DFT results

Task: estimate the LDA (VWN) result for trigonal ordered Zn0.5Hg0.5S0.5Se0.5 [P3m1] (at 0.5 GPa) (remark: doubtful: the gap is so narrow that the bands may be crossed or inverted).
Answer: theoretical minimum direct band gap 0.054 eV

Q: What does r2SCAN+D3(BJ) give for orthorhombic B1 Ga1 N2 [Pmm2] (on the lattice of AlBN2)?
A: The theoretical minimum direct band gap is 2.422 eV.

Q: What does HSE06@PBE give for MgZnO2 [P3m1] (-0.8% uniaxial strain along [0001])?
A: The theoretical minimum direct band gap is 3.326 eV.
As measured, MgZnO2 (alloy, P63mc) has a band gap of 4.5 eV (film).

Q: What does r2SCAN+rVV10 give for monoclinic InSe (+1.2% biaxial strain in the (001) plane)?
A: The theoretical minimum direct band gap is 1.429 eV.
In the lab, unstrained InSe (rhombohedral, R3m) shows a smallest direct gap of 1.35 eV.

Task: estimate the GW (G0W0@PBE) result for tetragonal ordered Sc0.75Ga0.25N [P4/mmm].
Answer: theoretical minimum direct band gap 1.122 eV

Q: What does PBEsol give for monoclinic Nb1 O5 Ta1 [P2/m]?
A: The theoretical minimum direct band gap is 2.105 eV.

Q: What does PBE give for trigonal ordered In0.75Al0.25N [P3m1]?
A: The theoretical minimum direct band gap is 0.305 eV.

Q: What does r²SCAN give for cristobalite-like GeSe2 [I-42d] (-2.4% uniaxial strain along [100], other dimensions held)?
A: The theoretical minimum direct band gap is 2.075 eV.
In the lab, unstrained GeSe2 (P21/c) shows a band gap of 2.5 eV (crystalline).

Q: What does PBE0@PBE give for MgZn5S6 [Cm] (at 4 GPa)?
A: The theoretical minimum direct band gap is 4.326 eV.

Task: estimate the LAK result for orthorhombic O2 Pb1 S1 Ti1 [Pmm2] (remark: doubtful: it relaxed to a cell whose proportions differ from the given one's by over 8%).
Answer: theoretical minimum direct band gap 2.376 eV

Q: What does HSE06@PBE give for trigonal Cd1 Mg1 O6 Zn4 [P3m1] (+1.5% uniaxial strain along [1-100], other dimensions held)?
A: The theoretical minimum direct band gap is 1.786 eV.

Q: What does HSE06 give for hexagonal ordered GaSe0.5S0.5 [P-6m2]?
A: The theoretical minimum direct band gap is 1.982 eV.

Task: estimate the PBEsol result for trigonal Ge2 Se2 Sn1 Te1 [P3m1] (-0.75% uniaxial strain along [11-20]).
Answer: theoretical minimum direct band gap 0.388 eV

Task: estimate the HSE06@PBE result for hexagonal Ca1 Li1 P1 [P-62m] (-1% biaxial strain in the (0001) plane).
Answer: theoretical minimum direct band gap 2.303 eV

Q: What does PBEsol give for MgZn4S4Se [R3m]?
A: The theoretical minimum direct band gap is 1.597 eV.

Task: estimate the LDA result for BN [P-6m2] (at 8 GPa).
Answer: theoretical minimum direct band gap 4.091 eV
Experimentally, BN (hexagonal (layered), P63/mmc) has a smallest direct gap of 6.42 eV (film, 300 K, photocurrent excitation spectroscopy).